DFT results

crystal & space group & case & functional & cell volume per atom [A^3/atom] & lab value \\
\hline
AlAg2NaCl6 & R3 & - & PET-OMat-S (machine-learned potential) & 23.4 & - \\
Ni$_{3}$Cu$_{2}$Pt & C2/m & - & EAM (force field) & 11.4 & - \\
N$_{3}$Cl & Cmc2$_{1}$ & pressure: 8 GPa & DFT (LDA) & 11.7 & - \\
cubic CdS & F$\bar{4}$3m & -2% uniaxial deformation along [001] & DFT (LDA) & 24.3 & unstrained CdS (F-43m): volume = 24.81 Å³/atom (diffraction) \\
W2B & I4/mcm & - & DFT-r2SCAN & 12.3 & volume = 12.26 Å³/atom (diffraction) \\
NaLuBi$_{2}$O$_{6}$ & R3 & - & DFT-HSE06 & 14.7 & - \\
WRh & Pmma & ε$_{biax}$ = +2.4% in the (010) plane & DFT-PBEsol & 15.0 & - \\
In5NP2As2 & R3m & at 4 GPa & GFN1-xTB (tight binding) & 23.5 & - \\